formula  symmetry  system  experiment  theory  remark  result
As2Fe2SeTe  No. 2  -  -  r2SCAN+rVV10  doubtful  conduction-band effective mass 1.19 mₑ
Al2Ga2SSe3  No. 156  -  -  r2SCAN+D3(BJ)  -  a-axis length 3.702 angstrom; c 32.17 angstrom; density ρ 4.020 g/cm³; mean NN distance 2.417 angstrom; shortest Se–neighbor distance in the first coordination shell 2.428 angstrom; distance from selenium to the furthest atom in its first coordination sphere 2.445 angstrom
AuBi3Na2S8Zr  No. 12  -  -  r2SCAN meta-GGA  -  directionally averaged hole effective mass (harmonic mean) 0.347 mₑ
CrZn  No. 123  -  -  r2SCAN meta-GGA  not the ground state; doubtful  volume 12 Å3/atom
Ge3SiSn4  No. 160  -  -  LAK  -  volume 30 Å3/atom
Ni6SiGe  P4/mmm  -1% uniaxial strain along [100]  -  r2SCAN meta-GGA  -  strain energy Es 0.718 meV atom⁻¹; stress along the uniaxial loading direction (positive for tension) -2.247 GPa
CdHg3S4  No. 215  -  -  r2SCAN meta-GGA  -  volume 26 Å3/atom
CsLiNaSb  No. 11  -  -  DFT-LDA  doubtful: it includes the strain energy of another functional's geometry  enthalpy of formation -0.5 eV per atom
AgScSe2  No. 156  at the lattice parameters of ScAgS2  -  MACE-MPA-0 (machine-learned potential)  -  C11 115.2 GPa; C12 82.91 GPa; C13 101.6 GPa; C33 146.2 GPa; C44 -23.99 GPa
Sr2ScBiSn2O9  Cmmm  -  -  HSE06 hybrid DFT  doubtful: it includes the strain energy of another functional's geometry  enthalpy of formation -2.2 eV per atom
SrMnCl4  P2/m  -  -  rev-vdW-DF2  -  Hill-averaged shear modulus GH 9.39 GPa; Hill-averaged Young's modulus 24.14 GPa; largest local magnetic moment (spin contribution) 4.444 μ_B; ν (Hill average) 0.285
CrS2  No. 122  -  -  rev-vdW-DF2  -  DOS near EF (about ±0.2 eV) 0.470 states/eV per atom; degree of spin polarisation around EF 79.06 %; largest local magnetic moment (spin contribution) 2.044 μ_B; energy difference ΔE with respect to the octahedral 1T phase 241.3 meV atom⁻¹
B1 NY  -  -0.8% equibiaxial strain in (110)  -  GGA-PBEsol  without LO-TO splitting  maximum zone-center phonon frequency (no LO-TO splitting) 219 cm⁻¹
Ge3Bi2Te6  R-3m  +1.8% shear strain between [1-100] and [0001]  -  rev-vdW-DF2  -  conduction-band effective mass 0.10 mₑ
Co4Pd  I4/mmm  +0.75% biaxial strain in the (100) plane  -  MEAM (force field)  -  volume 12 Å3/atom
Rb2K2AuBr2Cl  P2/m  +2.4% biaxial strain in the (001) plane  -  HSE06 hybrid DFT  -  distance from potassium to the furthest atom in its first coordination sphere 3.479 angstrom; lattice strain Δd/d0 of the (001) planes -2.442 %
C16H22Br6F2As2Sn  No. 2  -  -  rVV10  -  Hill-averaged shear modulus GH 3.89 GPa; Hill-averaged Young's modulus 10.42 GPa; ν (Hill average) 0.339
HfK2PbSe4  No. 10  -  -  GGA-PBEsol  -  directionally averaged hole effective mass (harmonic mean) 0.348 mₑ; Hill-averaged shear modulus GH 23.16 GPa; Hill-averaged Young's modulus 57.80 GPa; ν (Hill average) 0.248; longitudinal wave speed cL in a polycrystal 3.461 km/s
FeGaNiTi  No. 216  -  -  r2SCAN meta-GGA  not the ground state  C12 128.0 GPa; C44 112.7 GPa; largest local magnetic moment (spin contribution) 1.360 μ_B; ν (Hill average) 0.280; longitudinal wave speed cL in a polycrystal 6.024 km/s; transverse elastic wave velocity in the polycrystal 3.333 km/s
Co2CuAl4  R-3m  -  -  WC  doubtful: it includes the strain energy of another functional's geometry  enthalpy of formation -0.4 eV per atom
PbAgTeF  P4/nmm  -  -  GGA-PBEsol  -  Hill-averaged shear modulus GH 21.93 GPa; Hill-averaged Young's modulus 58.61 GPa; C11 96.31 GPa; C12 46.42 GPa; C13 49.16 GPa
Mg6S2SeTe3  P3m1  -  -  PBEsol+D3  doubtful: it includes the strain energy of another functional's geometry  enthalpy of formation -1.1 eV per atom
Ag3Al2PdZr2  No. 156  -  -  r2SCAN+rVV10  -  calculated electronic band gap 0.0 eV
Al3Ir4MgRh4Zn4  No. 111  -  -  DFT-LDA  doubtful  DOS near EF (about ±0.4 eV) 0.407 states/eV per atom
B2CoGaO6  No. 148  in the ferromagnetic phase  -  SOGGA11  -  net magnetic moment μ 0.4 Bohr magnetons per atom
BaAl4O7  C2/c  +3.6% uniaxial strain along [001]  -  GGA-PBEsol  -  calculated minimum direct band gap 3.812 eV
NTa  No. 189  sheared by +1.2% between the [1-100] and [11-20] axes  -  DFT-LDA  -  DOS near EF (about ±0.2 eV) 0.104 states/eV per atom
Si2Sn  No. 6  -  -  GGA-PBEsol  -  enthalpy of formation 0.1 eV per atom
RhPt3  Pmmn  -  RhPt3 (alloy, Fm-3m): Young's modulus = 201.3 GPa (compiled from Darling)  MACE-MPA-0 (machine-learned potential)  -  Hill-averaged shear modulus GH 49.51 GPa; Hill-averaged Young's modulus 138.3 GPa; ν (Hill average) 0.396; longitudinal wave speed cL in a polycrystal 3.951 km/s; transverse elastic wave velocity in the polycrystal 1.637 km/s; Debye characteristic temperature from elastic data 221.3 K
KN2Nb  No. 227  -  -  GGA-PBEsol  -  lowest zone-center optical phonon frequency (negative if imaginary) -179.0 cm⁻¹; mean clamped-ion dielectric constant 6.965; n∞ (orientational average) 2.639; birefringence Δn (ne − no) 0.000
AlLaO3  No. 74  at the lattice parameters of LaVO3  unstrained AlLaO3 (R-3c): band gap = 5.6 eV (single crystal, optical measurement)  HSE06 hybrid DFT  -  calculated minimum direct band gap 5.316 eV
Nb3W5  No. 229  -3.6% equibiaxial strain in (001)  -  GGA-PBEsol  -  calculated electronic band gap 0.0 eV